[PET-MAD-S 1.6 (machine-learned potential)] Al8PAs4Sb3 (No. 160) (remark: without LO-TO splitting): highest-frequency Γ mode without LO–TO splitting = 430 cm-1
[LDA] GeSbTe3 (No. 160), +3% biaxial strain parallel to (0001): density of states N(E) averaged over approximately EF ± 0.2 eV = 0.675 states/eV per atom
[rev-vdW-DF2] MnRh3Ga2 (No. 164), AFM ↑↓↑↓ (remark: doubtful): energy relative to the ferromagnetically initialized state = 20.91 meV per Mn atom
[MACE-MPA-0 (machine-learned potential)] TaWMo4CoIr (No. 25) (remark: without LO-TO splitting): highest-frequency Γ mode without LO–TO splitting = 198 cm-1
[HLE16] BeCu2HfTe4 (No. 82): electron effective mass m* = 0.82 m0
[optB86b-vdW] Hf7Mo (No. 139): computed band gap = 0.00 eV
[PBEsol] PbHfS3 (No. 161), -0.8% biaxial strain parallel to (0001): harmonic mean of the directional hole effective masses = 0.591 m0, E_strained − E_unstrained = 1.305 meV atom⁻¹, mean in-plane stress (negative in compression) = -1.078 GPa
[TPSS] dipalladium silicide (Pd2Si) (No. 194): density of states N(E) averaged over approximately EF ± 0.2 eV = 0.446 states/eV per atom
[MACE-MPA-0+D3(BJ) (machine-learned potential)] GeH3Br (No. 36) (remark: doubtful: it relaxed to a cell whose proportions differ from the given one's by over 8%): volume per atom = 18.8 Å³/atom
[HSE06] CuTe5 (No. 65): density of states N(E) averaged over approximately EF ± 0.2 eV = 0.255 states/eV per atom
[PET-OMAD-S+D3(BJ) (machine-learned potential)] La2GeBr2 (No. 164) (remark: doubtful: it relaxed to a cell whose proportions differ from the given one's by over 8%): volume per atom = 30.0 Å³/atom
[r2SCAN] Lu3CoO (R-3c): density of states N(E) averaged over approximately EF ± 0.2 eV = 0.851 states/eV per atom
[r2SCAN] MgSiCo2 (No. 225): formation energy per atom = -0.24 eV/atom
[r2SCAN] Na2ZnSiSe4 (I-42m): volume per atom = 26.0 Å³/atom
[WC] AlPO4 (P6222) (remark: doubtful: it includes the strain energy of another functional's geometry): formation energy per atom = -2.61 eV/atom; vs experiment: AlPO4 (phase not stated): formation enthalpy = -1733.8 kJ/mol, or -2.9949 eV/atom (single crystal, 298 K)
[LDA] Heusler ScCo2Sn: magnetic moment = 0.25 μB per atom; vs experiment: saturation moment per atom = 0.255 μB (at 4.2 or 5 K)
[PET-OMAD-S (machine-learned potential)] InBN2 (No. 160) (remark: doubtful: the cell is unstable against strain in DFT): c11 = 83.43 GPa, c12 = 268.1 GPa, c13 = 110.5 GPa, c33 = 529.8 GPa, c44 = 69.13 GPa
[LDA (VWN)] Hf2Ni3Si4 (No. 164): density of states N(E) averaged over approximately EF ± 0.2 eV = 0.358 states/eV per atom
[r2SCAN] Cu2HfS2Se (No. 12): harmonic mean of the directional hole effective masses = 0.498 m0
[LAK] Ti3S4SeTe (P3m1), at 8 GPa: density of states N(E) averaged over approximately EF ± 0.2 eV = 0.297 states/eV per atom
[MS-B86bl] Co4PtAl5 (P4/mmm): computed band gap = 0.00 eV
[PBEsol] Hf3Cr2In3 (No. 71) (remark: not the ground state): lowest optical phonon frequency at Γ (imaginary shown as negative) = 86.65 cm-1
[PBEsol] TiSiC2 (R3m), R3m order with 12% unlike pairs: formation energy per atom = -0.15 eV/atom
[PET-OMAD-S (machine-learned potential)] niobium diboride (NbB2) (No. 194): c44 = 202.4 GPa, Poisson's ratio (Hill) = 0.184, polycrystalline longitudinal elastic wave velocity vl = 8.831 km s⁻¹, polycrystalline transverse sound velocity = 5.494 km s⁻¹, ΘD (elastic) = 844.9 K; vs experiment: NbB2 (P6/mmm): Debye temperature = 846 K (polycrystal, calorimetric, low-temperature specific heat)
[PET-OMAD-S+D3(BJ) (machine-learned potential)] C5H4N2O3S2 (P-1): volume per atom = 10.3 Å³/atom; vs experiment: volume = 11.38 Å³/atom (293 K, diffraction)
[PBEsol+DMFT] SnNi2SeS2 (No. 12): computed band gap = 0.00 eV
[HSE12s] cubic perovskite BaNiO3 (Pm-3m), on the lattice of SrNiO3 (remark: doubtful): magnetic moment = 0.00 μB per atom
[r2SCAN] MnCo4Ga3 (No. 47), under biaxial strain of +2.4% in the (100) plane, other dimensions fixed (remark: doubtful): density of states N(E) averaged over approximately EF ± 0.2 eV = 0.415 states/eV per atom, spin polarisation near the Fermi level = 44.64 %, largest local magnetic moment (spin contribution) = 3.405 Bohr magnetons
[PET-OMat-S (machine-learned potential)] Rh7Tl (No. 225): bulk elastic modulus = 217 GPa
[SevenNet-0 (machine-learned potential)] Lu3PBi2 (No. 164): lowest optical phonon frequency at Γ (imaginary shown as negative) = 48.54 cm-1
[LDA] Re2IrNi3Ga2 (No. 115), with the lattice vectors of Mn2IrNi3Ga2: density of states N(E) averaged over approximately EF ± 0.2 eV = 0.953 states/eV per atom
[PBEsol] Cu3Fe2Co (No. 6): volume per atom = 11.2 Å³/atom